MACE-MPA-0 (machine-learned potential) gives Ga2In5As2Sb5 in R3m, no. 160 (at 0.5 GPa) a volume of 32.1 Å³/atom.
rMS-RPBEl predicts that Pb3HgTe4 in P4/mmm (at 2 GPa) has a volume of 31.6 Å³/atom.
SCAN+rVV10 gives Au5Cu3 in I4mm, no. 107 a volume of 14.9 Å³/atom.
sX-LDA gives IrIn2 in Fm-3m, no. 225 a volume of 20.6 Å³/atom.
MEAM (force field) predicts that V2Pt3 in Immm (+1.5% biaxial strain in the (100) plane) has a volume of 14.5 Å³/atom.
MEAM (force field) predicts that Cr3Si-type V3Pt (+1% biaxial strain in the (001) plane) has a volume of 14.1 Å³/atom. Measurements on unstrained V3Pt (Pm-3n) find a volume of 13.95 Å³/atom (diffraction).
r2SCAN+D3(BJ) predicts that β-InSe has a volume of 29.7 Å³/atom.
GGA-PBEsol gives NaBa2O6At in Fm-3m, no. 225 (-2.4% uniaxial strain along [001]) a volume of 14.9 Å³/atom.
HSE12s gives TaNb2W4Cr in R-3m, no. 166 a volume of 15.9 Å³/atom.
GGA-PBEsol predicts that In5N2Sb3 in Cm, no. 8 has a volume of 25.2 Å³/atom.
HSE06 hybrid DFT gives AlB2-type MoB2 (+3% biaxial strain in the (11-20) plane) a volume of 9.0 Å³/atom. In experiments on unstrained MoB2 (P6/mmm), the volume is 8.27 Å³/atom (diffraction).
r2SCAN meta-GGA gives V4AgAuS8 in Cm, no. 8 a volume of 19.1 Å³/atom.
r2SCAN meta-GGA predicts that TiPd2 in I4/mmm (at 15 GPa) has a volume of 14.2 Å³/atom.
GGA-PBEsol predicts that CuO in Cmce, no. 64 has a volume of 10.1 Å³/atom. Experiment gives CuO (C2/c) a volume of 10.13 Å³/atom (diffraction).
r2SCAN+D3(BJ)-ATM predicts that C6H12Se2 in P-1, no. 2 (at 1.5 GPa) has a volume of 9.3 Å³/atom.
r2SCAN+D3(BJ) gives C6H4S4 in P-1 (at 0.5 GPa) a volume of 13.6 Å³/atom. Experimentally, C6H4S4 (P-1) at ambient pressure has a volume of 14.46 Å³/atom (100 K, diffraction).